{"formula": "Al₃GaN₄", "sg": "P3m1, no. 156", "case": "(112̄0) facet, 6.3 Å thick film", "xc": "GGA-PBEsol", "electron affinity (EA) [eV]": 3.39}
{"formula": "monoclinic Ga₂O₃", "case": "(100) facet, 6.1 Å thick film", "xc": "PBE0@PBE", "electron affinity (EA) [eV]": 4.34, "lab value": "electron affinity 4 eV (single crystal, (100) face, photoemission spectroscopy)"}
{"formula": "BiS₃Sb", "sg": "Cm, no. 8", "case": "2D slab, 1L nanosheet", "xc": "PBE+D3(BJ)", "electron affinity (EA) [eV]": 4.93}
{"formula": "R8 Ge", "case": "(112̄0) facet, 17.5 Å slab, dangling bonds saturated with H", "xc": "r²SCAN", "electron affinity (EA) [eV]": 4.18}
{"formula": "AgLaOS", "sg": "P4/nmm, no. 129", "case": "(100) facet, 12.3 Å thick film", "xc": "r²SCAN", "electron affinity (EA) [eV]": 2.64}
{"formula": "wurtzite InP", "sg": "P6₃mc, no. 186", "case": "(112̄0) facet, 8.4 Å thick film", "xc": "GGA-PBE", "electron affinity (EA) [eV]": 3.96, "lab value": "InP (F-43m): electron affinity 4.48 eV"}
{"formula": "AlAs₂In₂P", "sg": "Imm2, no. 44", "case": "(010) facet, 6.2 Å thick film", "xc": "r²SCAN", "electron affinity (EA) [eV]": 4.41}
{"formula": "As₅Ga₄In", "sg": "R3m, no. 160", "case": "(112̄0) facet, 4.1 Å thick film", "xc": "GGA-PBEsol", "electron affinity (EA) [eV]": 3.71}
{"formula": "Cd₂S₂SeZn", "sg": "I4̄m2, no. 119", "case": "(100) facet, 4.1 Å thick film", "xc": "GGA-PBEsol", "electron affinity (EA) [eV]": 3.69}
{"formula": "Mg₂S₃Te₃Zn₄", "sg": "Cm, no. 8", "case": "(010) facet, 18.5 Å thick film", "xc": "GGA-PBEsol", "electron affinity (EA) [eV]": 3.92}
{"formula": "Al₄As₅Ga", "sg": "Imm2, no. 44", "case": "(100) facet, 8.0 Å thick film", "xc": "GGA-PBEsol", "electron affinity (EA) [eV]": 4.24}
{"formula": "InS", "sg": "C2/m, no. 12", "case": "2D slab, 1L nanosheet", "xc": "DFT-LDA", "electron affinity (EA) [eV]": 4.07}
{"formula": "CGe₃Si₂", "sg": "Imm2, no. 44", "case": "(100) facet, 9.1 Å thick film", "xc": "PW91", "electron affinity (EA) [eV]": 4.70}
{"formula": "InGaSbAs", "sg": "R3m", "case": "(11-20) surface, 10.8 Å film", "xc": "r²SCAN", "electron affinity (EA) [eV]": 4.01}
{"formula": "S₄Se₂Zr₃", "sg": "C2/m, no. 12", "case": "2D slab, 2 layers thick", "xc": "r2SCAN+rVV10", "electron affinity (EA) [eV]": 5.34}
{"formula": "Cd₂HgSeTe₂", "sg": "P3m1, no. 156", "case": "(112̄0) facet, 9.0 Å thick film", "xc": "HSEsol", "electron affinity (EA) [eV]": 4.01}
{"formula": "Nb₂Se₃", "sg": "P2₁/m, no. 11", "case": "(010) facet, 5.2 Å thick film", "xc": "GGA-PBEsol", "electron affinity (EA) [eV]": 4.48}
{"formula": "AsGa₄Sb₃", "sg": "Cm, no. 8", "case": "(010) facet, 10.6 Å thick film", "xc": "HSE06+D3(BJ)", "electron affinity (EA) [eV]": 3.87}
{"formula": "B₄C₄CaPb", "sg": "I422, no. 97", "case": "(100) facet, 10.8 Å thick film", "xc": "HSE06@PBE", "electron affinity (EA) [eV]": 3.81}
{"formula": "OPb₂S", "case": "2D slab", "xc": "LAK", "electron affinity (EA) [eV]": 2.82}
{"formula": "Cd3ZnTe4", "sg": "Cm", "case": "(010) surface, 9.0 Å film", "xc": "GGA-PBEsol", "electron affinity (EA) [eV]": 3.65}
{"formula": "Cd₂PbS₃", "sg": "Imm2, no. 44", "case": "(100) facet, 4.2 Å thick film", "xc": "GGA-PBE", "electron affinity (EA) [eV]": 3.00}
{"formula": "rhombohedral MoS₂", "case": "2D slab, 3 layers thick", "xc": "revPBE", "remark": "doubtful", "electron affinity (EA) [eV]": 4.23, "lab value": "MoS2 (P63/mmc): electron affinity 4 eV"}
{"formula": "MoS₂Se₂W", "sg": "Pm, no. 6", "case": "2D slab, 1L nanosheet", "xc": "HSE06@PBE", "electron affinity (EA) [eV]": 3.61}
{"formula": "2H-CSi", "sg": "P6₃mc, no. 186", "case": "(101̄0) facet, 10.7 Å slab, dangling bonds saturated with H", "xc": "PBEsol+D3(BJ)", "electron affinity (EA) [eV]": 2.31}
{"formula": "Hg₂Te₃Zn", "sg": "Imm2, no. 44", "case": "(010) facet, 6.9 Å thick film", "xc": "PBEsol+D3", "electron affinity (EA) [eV]": 3.65}
{"formula": "stishovite (O₂Si)", "case": "(100) facet, 10.5 Å thick film", "xc": "GGA-PBEsol", "electron affinity (EA) [eV]": 3.90, "lab value": "O2Si (amorphous): electron affinity 0.9 eV (300 K, approximate)"}
{"formula": "S₂Ti", "sg": "P6₃/mmc, no. 194", "case": "2D slab, 1L nanosheet", "xc": "PBE+D3(BJ)", "electron affinity (EA) [eV]": 6.02}
{"formula": "BrINbO", "sg": "C2, no. 5", "case": "2D slab, 2 layers thick", "xc": "r2SCAN+rVV10", "electron affinity (EA) [eV]": 4.50}
{"formula": "SnSi2", "sg": "I41/amd", "case": "(101) surface, 12.0 Å film, hydrogen-capped", "xc": "GGA-PBE", "electron affinity (EA) [eV]": 3.80}
{"formula": "GaInSe₂", "sg": "P3̄m1, no. 164", "case": "2D slab, 3 layers thick", "xc": "HSE06@PBE", "remark": "doubtful", "electron affinity (EA) [eV]": 4.42}
{"formula": "ZnAs", "sg": "Pbca", "case": "(001) surface, 3.8 Å film", "xc": "PBE+D3", "electron affinity (EA) [eV]": 3.65}